At the GFN1-xTB (tight binding) level, ordered In0.2Ga0.4Al0.4P (No. 44) shows a volume of 22.6 Å3/atom. At the r2SCAN+SOC level, Al4NP2Sb (No. 115) (-0.8% (110) biaxial strain) shows a volume of 18.9 Å3/atom. According to TM, half-Heusler GeIrNb (-3% uniaxial deformation along [111]) (remark: doubtful: the cell isn't fully relaxed) has a volume of 17.5 Å3/atom. Measurements on unstrained GeIrNb (Pnma) find a volume of 15.52 Å³/atom (diffraction). According to DFT-HSE06, LuNi2Si2 (No. 139) has a volume of 14.3 Å3/atom. According to DFT-r2SCAN, Mg5PdSn (No. 123) has a volume of 21.0 Å3/atom. At the MACE-MPA-0+D3(BJ) (machine-learned potential) level, Al2Mg2S3Te2 (No. 164) (-2.4% (0001) biaxial strain) shows a volume of 22.9 Å3/atom. At the HISS level, SiO2 (I-42d) shows a volume of 15.5 Å3/atom. Experiment gives SiO2 (P3221) a volume of 12.57 Å³/atom (diffraction). At the DFT-PBEsol level, Ga3Mg2Ni (No. 25) shows a volume of 16.4 Å3/atom. According to DFT-r2SCAN, silver selenogallate (AgGaSe2) (No. 115) (+2.4% uniaxial deformation along [110]) has a volume of 24.9 Å3/atom. As measured, unstrained AgGaSe2 (I-42d) has a volume of 24.26 Å³/atom (diffraction). At the DFT-PBEsol level, TiSiO4 (Pmc21) shows a volume of 13.8 Å3/atom. At the PET-OMAD-S (machine-learned potential) level, AgAuCa2 (No. 225) shows a volume of 23.3 Å3/atom. At the DFT-r2SCAN level, AgAl5Ti4 (No. 123) shows a volume of 16.1 Å3/atom. According to rVV10, Ge2PdPtS4Se2 (No. 8) has a volume of 23.2 Å3/atom. At the PET-OMat-S (machine-learned potential) level, B3N2P (I-4m2) shows a volume of 7.7 Å3/atom. According to PET-OMat-S (machine-learned potential), B2V3 (No. 127) has a volume of 9.9 Å3/atom. In the lab, B2V3 (P4/mbm) shows a volume of 10.02 Å³/atom (diffraction). According to DFT-HSE06, NO2ScTi (No. 24) has a volume of 10.7 Å3/atom. According to PET-OMat-S (machine-learned potential), ordered Ta1.5Nb2.5Au (No. 38) has a volume of 18.1 Å3/atom. At the PET-OMAD-S (machine-learned potential) level, ordered Mg0.5Zn0.5O (No. 141) (at a pressure of 2.5 GPa) shows a volume of 9.4 Å3/atom. According to DFT-HSE06, Mo2Si (No. 140) has a volume of 14.2 Å3/atom. According to vdW-DF, ordered HfSn0.5Ge0.5O4 (No. 21) has a volume of 14.1 Å3/atom. According to r2SCAN+rVV10, AlS2SeTeTlZn (No. 1) has a volume of 25.7 Å3/atom. At the PET-OMat-S (machine-learned potential) level, ordered Ge0.75Si0.25 (No. 164) shows a volume of 22.9 Å3/atom. According to DFT-r2SCAN, CuIn5Y (No. 123) has a volume of 23.1 Å3/atom. At the DFT-r2SCAN level, AgGe (No. 63) shows a volume of 18.2 Å3/atom. At the OFR2 level, cristobalite-type AlPO4 (I-4) shows a volume of 14.9 Å3/atom. When AlPO4 (P3121) is measured, the volume is 12.89 Å³/atom (diffraction). According to DFT-PBEsol, Cd2Rb2SnTe4 (No. 12) has a volume of 35.2 Å3/atom. According to WC, O2SSrZr (No. 99) has a volume of 18.0 Å3/atom. According to BEEF-vdW, InSb3Se3Te3 (No. 6) has a volume of 32.1 Å3/atom. According to DFT-PBEsol, CdZn3STe3 (R3m) has a volume of 27.0 Å3/atom. According to PET-OMAD-S (machine-learned potential), scheelite-type bismuth orthoarsenate has a volume of 12.7 Å3/atom. Experiment gives it a volume of 12.58 Å³/atom (diffraction). At the r2SCAN+SOC level, AgAuCaMgZn (No. 20) shows a volume of 21.0 Å3/atom. At the DFT-PBEsol level, AgCuHgS4Sn (No. 82) shows a volume of 22.3 Å3/atom.